DFT results

Experiment gives MnBi2Se4 (C2/m) an ordered moment of 3.45 μB (single crystal, for Mn, 4.2 K, single-crystal neutron diffraction). When MnBi2Se4 [I41/amd] is calculated with DFT (LDA), the max. atomic spin moment m_s is 4.402 μB.

When trigonal Ba₃FeTa₂O₉ [P3̄m1] is calculated with DFT-HSE06, the max. atomic spin moment m_s is 3.691 μB.

When a (10-10) film of CsVMo2O8 (about 15 Å thick, with Cr for the outermost Mo) is calculated with HISS, the max. atomic spin moment m_s is 1.581 μB.

Experiment gives PtMn (P4/mmm) an ordered moment of 4.3 μB (powder, for Mn, 295 K, neutron diffraction). When tetragonal PtMn [P4/mmm] is calculated with DFT-PBEsol, the max. atomic spin moment m_s is 3.494 μB.

We ran DFT-HSE06 on monoclinic Fe₂P₂O₇ (ferrous pyrophosphate) [C2/m] and found that its max. atomic spin moment m_s is 3.730 μB.

We ran DFT (LDA) on VPt2S4Te2 [C2/m] and found that its max. atomic spin moment m_s is 1.320 μB.

When Cu substituting for Li (site 2 of 2) in hexagonal LiO [P63/mmc] (6.25% Cu) is calculated with DFT-r2SCAN, the max. atomic spin moment m_s is 0.202 μB.

We ran DFT-r2SCAN on BaH2Cu3V2O10 [C2/m] (remark: not the ground state) and found that its max. atomic spin moment m_s is 0.714 μB.

When the (110) cubic Ba₂PoMnO₆ surface [Fm3̄m] (8.7 Å slab) is calculated with DFT-r2SCAN (remark: not the ground state), the max. atomic spin moment m_s is 3.553 μB.

When monoclinic FrCuCl₃ [C2/c] is calculated with DFT-r2SCAN, the max. atomic spin moment m_s is 0.582 μB.

When a N substitutional on O in cubic CaLa₂O₄ [Fd3̄m] (substituted fraction x = 1/32) is calculated with DFT-HSE06 (remark: doubtful: differences from other cells or methods may come from unequal k-meshes, smearings or other settings), the max. atomic spin moment m_s is 0.551 μB.

When the (001) surface of MoGaO3 [C2/c] (7.8 Å film) is calculated with r2SCAN+D3(BJ)-ATM (remark: not the ground state; doubtful), the max. atomic spin moment m_s is 1.892 μB.